Calculated properties

With rev-vdW-DF2, we obtain for Bi incorporated on the Sn sublattice (BiSn) in cotunnite-type SnCl2 (x_Bi = 12.5%) a calculated widest gap near the Fermi level of 1.722 eV and a calculated gap between filled and empty levels of 0.499 eV. In the lab, undoped SnCl2 (Pnma) shows a band gap of 3.9 eV (300 K, diffuse reflectance).